Calculated properties

MS2 run on SnGe2SiO8 (C2/m), +1% biaxial strain in the (001) plane finished: volume = 9.8 Å³ per atom
PBEsol run on AlAs, 2D form finished: calculated band gap = 1.19 eV
PBEsol run on trigonal CrWTaC (P-3m1, no. 164), uniaxial strain ε = +1.2% along [0001] finished: calculated band gap = 0.00 eV
r2SCAN run on tetragonal ZrSnSe4 (I-4, no. 82) finished: electron effective mass = 0.65 electron masses
PBE run on cubic SnSrO3 (Pm-3m, no. 221), uniaxial strain ∥ [001]: +2%, transverse dimensions constant finished: calculated band gap = 0.70 eV; vs experiment: unstrained SnSrO3 (Pnma): band gap = 3.9 eV (powder, 295 K, UV-Vis-NIR reflectance)
LDA run on monoclinic WHfO4 (Pc, no. 7), under biaxial strain of +1% in the (001) plane finished: density of states within about 0.4 eV of the Fermi level = 0.325 states/eV per atom, energy relative to the unstrained cell = 2.278 meV/atom, mean in-plane stress, positive in tension = 3.461 GPa
PBEsol run on tetragonal SnTiPb2O6 (P4mm, no. 99) (remark: doubtful) finished: electron effective mass = 0.76 electron masses
PW91 run on cubic TiZrCaSrO6 (F-43m, no. 216) finished: volume = 13.0 Å³ per atom